First-principles data

crystal  space group  system  functional  remark  result  experiment
Rh4NiGa2Sb  Pbam, No. 55  -  DFT-PBE  -  lattice parameter a 5.568 Å; unit-cell parameter b 10.50 Å; c-axis length 4.039 Å  -
InGaAl2O6  R3, No. 146  (10-10)-plane biaxial strain: -1.2%  MACE-MPA-0 (machine-learned potential)  -  mean atomic volume 10 Å3/atom  -
LiAlSe2  R-3m  -  HSE06@PBE  -  theoretical energy band gap 2.3 eV  LiAlSe2 (Pna21): band gap 3.6 eV (powder, optical band gap)
fluorite-type AuIn2  -  (001)-plane biaxial strain: -1%  DFT-PBEsol  -  near-Fermi-level density of states (DOS, window half-width ≈ 0.2 eV) 0.342 states/eV per atom; mean magnitude of the group velocity on the Fermi surface 11.45 10⁵ m/s; total energy per atom referenced to zero strain 1.871 meV per atom; mean in-plane stress (negative in compression) -1.081 GPa  -
AgNi2Sn  Fm-3m, No. 225  -  DFT-PBEsol  -  mean atomic volume 14 Å3/atom  -
Ta2GeSi3  Amm2  -  BLYP  -  ΔE_f 0.0 eV per atom  -
La2PbHfO6  R-3, No. 148  at 4 gigapascals  vdW-DF-cx  -  harmonic mean of the directional hole effective masses 0.864 m0  -
Co6Zn5Al2  P63/mmc, No. 194  -  DFT-PBE  -  lattice parameter a 4.804 Å; c-axis length 16.96 Å  -
Ni  Im-3m  -  DFT-PBE  -  mean atomic volume 11 Å3/atom  Ni (Fm-3m): volume 10.94 Å³/atom (diffraction)
β-HgS  F-43m, No. 216  -  DFT-r2SCAN  -  compression modulus 58 GPa  HgS (phase not stated): bulk modulus 68.6 GPa
LiAlSbNbO6  Pm  -  HSE06@PBE  -  theoretical energy band gap 4.1 eV  -
A15 Nb3Sn  -  -  DFT-PBE  -  mean atomic volume 19 Å3/atom  volume 18.49 Å³/atom (diffraction)
Sc2AlN3  Imm2, No. 44  -  DFT-PBEsol  -  compression modulus 162 GPa  -
PtPdNi2Si4  Pm, No. 6  (001)-plane biaxial strain: +1%  DFT-PBEsol  -  near-Fermi-level density of states (DOS, window half-width ≈ 0.2 eV) 0.286 states/eV per atom  -
ordered Si0.5Ge0.5  F-43m, No. 216  in the unit cell of SiSn  MACE-MPA-0 (machine-learned potential)  -  polycrystalline longitudinal elastic wave velocity v_l 4.350 km s⁻¹; aggregate shear-wave velocity V_S 2.844 km s⁻¹; elastic-constant Debye temperature T_D 308.2 K  -
MgCdZn2O4  Pm, No. 6  -  optB88-vdW  -  conduction-band effective mass 0.18 m0  -
ordered Sn0.25Si0.75O2  P1, No. 1  -  MACE-MPA-0 (machine-learned potential)  -  compression modulus 31 GPa  -
Ba2LaRuO6  P-1  +2% uniaxial strain along [100], other dimensions held  DFT-PBEsol  -  mean nearest-neighbour distance 2.157 Å; smallest first-neighbour distance of ruthenium 1.960 Å; longest Ru bond length in the first coordination shell 1.966 Å  -
GeSnO4  Cmmm  -  SevenNet-l3i5+D3(BJ) (machine-learned potential)  -  mean atomic volume 11 Å3/atom  -
zinc-blende GaSb  F-43m  +0.8% uniaxial strain along [001]  DFT-PBE  -  lowest zone-centre optic mode frequency (negative when imaginary) 212.1 1/cm  -
TiRuO3  Cc  -  DFT-r2SCAN  -  mean atomic volume 10 Å3/atom  -
MgScGaO4  R3m  -  SevenNet-l3i5 (machine-learned potential)  -  lowest zone-centre optic mode frequency (negative when imaginary) 116.2 1/cm  -
Ba2SrTi3O9  P4/mmm, No. 123  -  DFT-r2SCAN  doubtful  harmonic mean of the directional hole effective masses 1.236 m0  -
Ga7AlSb3As5  Cm, No. 8  -  DFT-PBEsol  -  average distance from the Sb site to its 4 nearest neighbors 2.604 Å  -